Computed values

r2SCANh predicts that PbBi2O4Br2 (space group I4/mmm) has a computed lowest direct bandgap of 1.55 eV, a theoretical density of 8.39 g cm⁻³ and a formation energy with respect to competing phases of 77 meV/atom.
DFT-HSE06 predicts that Sr(N3)2 (space group Fddd) has a computed lowest direct bandgap of 5.04 eV.
DFT-r2SCAN gives KAgIrF7 (space group C2/c) a computed lowest direct bandgap of 0.14 eV.
DFT-HSE06 gives ordered Na0.5Li0.5MgH3 (space group Pmc21) a computed lowest direct bandgap of 5.01 eV.
DFT-HSE06 gives Rb3IO5 (space group Cmcm) a computed lowest direct bandgap of 4.00 eV, a theoretical density of 4.27 g cm⁻³ and a formation energy with respect to competing phases of -49 meV/atom.
DFT-HSE06 gives Na2TiN2 (space group I-42d) a computed lowest direct bandgap of 3.16 eV and a theoretical density of 2.93 g cm⁻³.
DFT-HSE06 predicts that Bi2CuS3Cl (space group Cm) has a computed lowest direct bandgap of 1.34 eV.
DFT-HSE06 gives double perovskite Cs2BiInBr6 (space group Fm-3m) a computed lowest direct bandgap of 0.78 eV.
DFT-HSE06 gives CsLuHfO4 (space group P2/c) a computed lowest direct bandgap of 5.20 eV.
As measured, SrO (Fm-3m) has a smallest direct gap of 5.79 eV (NaCl type, single crystal, 2 K, direct gap at X point). DFT-HSE06 gives rock-salt SrO (space group Fm-3m) a computed lowest direct bandgap of 4.88 eV.
DFT-PBE predicts that AlTaO4 (space group I41/amd) has a computed lowest direct bandgap of 3.85 eV.
DFT-HSE06 predicts that MoSI (space group F-43m) has a computed lowest direct bandgap of 1.89 eV.
DFT-HSE06 gives Cs2SiS3 (space group C2/m) a computed lowest direct bandgap of 4.10 eV.
r2SCAN+U gives Ag2CoCl6 (space group P-1) a computed lowest direct bandgap of 0.58 eV.
r2SCAN+rVV10 predicts that Bi2ScGaO6 (space group Cm) has a computed lowest direct bandgap of 3.58 eV.
DFT-PBE gives SrFeH8 (space group P21/m) (spin-restricted) a computed lowest direct bandgap of 2.07 eV.
DFT-HSE06 gives SbSeBr (space group Pnma) a computed lowest direct bandgap of 2.11 eV.
DFT-HSE06 predicts that CaAl2O(BO3)2 (space group R32) has a computed lowest direct bandgap of 6.53 eV, a theoretical density of 2.40 g cm⁻³ and a formation energy with respect to competing phases of 13 meV/atom.
In experiments on Tl3PS4 (Pnma), the band gap is 2.2 eV (from P K emission and absorption edges, error 0.3 eV, X-ray emission and absorption). DFT-HSE06 gives Tl3PS4 (space group I-43m) a computed lowest direct bandgap of 2.44 eV.
DFT-PBEsol predicts that Li2HgS2 (space group I4/mmm) has a computed lowest direct bandgap of 3.07 eV.
When MgGa2Se4 (I-4) is measured, the band gap is 2.96 eV (defect chalcopyrite-like, tetragonal, powder, 300 K, UV-Vis-NIR diffuse reflectance). DFT-HSE06 gives defect chalcopyrite MgGa2Se4 a computed lowest direct bandgap of 2.97 eV.
DFT-HSE06 gives CdNiF5 (space group C2/c) a computed lowest direct bandgap of 3.18 eV and a theoretical density of 4.79 g cm⁻³.
DFT-HSE06 gives K2LuTe2Cl (space group P63/mmc) a computed lowest direct bandgap of 3.01 eV.
DFT-HSE06 predicts that Ba2Sr2P2Te (space group R-3m) has a computed lowest direct bandgap of 2.15 eV.
DFT-HSE06 predicts that BaYCuTeSe2 (space group Cmcm) has a computed lowest direct bandgap of 1.64 eV, a theoretical density of 5.54 g cm⁻³ and a formation energy with respect to competing phases of 26 meV/atom.
DFT-HSE06 gives BaTe3 (space group P-421m) a computed lowest direct bandgap of 1.60 eV.
DFT-r2SCAN predicts that Th2UO6 (space group P-3m1) has a computed lowest direct bandgap of 0.57 eV.
HSEsol gives RbCuHgTe2 (space group I-4m2) a computed lowest direct bandgap of 1.17 eV, a theoretical density of 6.75 g cm⁻³ and a formation energy with respect to competing phases of 47 meV/atom.
DFT-HSE06 gives KTlO2 (space group R-3m) a computed lowest direct bandgap of 2.27 eV.
r2SCAN+rVV10 predicts that LiAlS2 (space group R-3m) has a computed lowest direct bandgap of 3.61 eV.
DFT-HSE06 predicts that RbAu2TaTe4 (space group P2) has a computed lowest direct bandgap of 1.81 eV.
DFT-r2SCAN predicts that half-Heusler YNiBi (space group F-43m) has a computed lowest direct bandgap of 0.89 eV.